- MgHgGe2P4 [I-4]: DFT-PBEsol atomic volume 22.0 Å³/atom
- monoclinic ordered Ba$_{0.25}$Sr$_{0.75}$PtTe [C2/m]: DFT-r2SCAN atomic volume 27.2 Å³/atom
- tetragonal AlF$_{2}$H$_{4}$Lu [I4/mmm]: DFT-PBEsol atomic volume 13.9 Å³/atom
- cubic AuGaNiTi [F$\bar{4}$3m]: DFT-PBEsol atomic volume 14.4 Å³/atom
- hexagonal BiPbRb [P6$_{3}$mc]: DFT-HSE06 atomic volume 43.0 Å³/atom
- triclinic C$_{4}$H$_{6}$N$_{2}$S$_{4}$ [P$\bar{1}$], under 1 GPa: rVV10 atomic volume 12.0 Å³/atom
- tetragonal GaSr$_{3}$ [P4/mmm]: PET-OMat-S (machine-learned potential) atomic volume 42.0 Å³/atom
- tetragonal AuIn$_{5}$Sc [P4/mmm], -3% [001] uniaxial strain: DFT-r2SCAN atomic volume 23.2 Å³/atom
- cubic cesium hexafluorocobaltate(IV) (Cs$_{2}$CoF$_{6}$) [Fm$\bar{3}$m]: CHGNet 0.3.0 (machine-learned potential) atomic volume 21.6 Å³/atom; vs experimental value: volume 19.68 Å³/atom (diffraction)
- cubic NiPt [P2$_{1}$3]: DFT-PBEsol atomic volume 13.2 Å³/atom
- tetragonal RuTa, +0.5% (100) biaxial strain: DFT-PBEsol atomic volume 15.6 Å³/atom; vs experimental value: unstrained RuTa (P4/mmm): volume 15.96 Å³/atom (diffraction)
- monoclinic AgCoNi$_{6}$ [P2/m]: DFT-r2SCAN atomic volume 11.4 Å³/atom
- orthorhombic Mo$_{2}$Si$_{4}$TaTi [Pmm2]: PET-OMAD-S (machine-learned potential) atomic volume 14.6 Å³/atom
- In4Al2PSb5 [P3m1]: DFT-PBEsol atomic volume 31.2 Å³/atom
- cubic As$_{3}$Ga$_{4}$N [Pm$\bar{3}$m]: PET-OMat-S (machine-learned potential) atomic volume 17.5 Å³/atom
- Cr3NbHf2N6 [P3m1]: DFT-PBEsol atomic volume 9.8 Å³/atom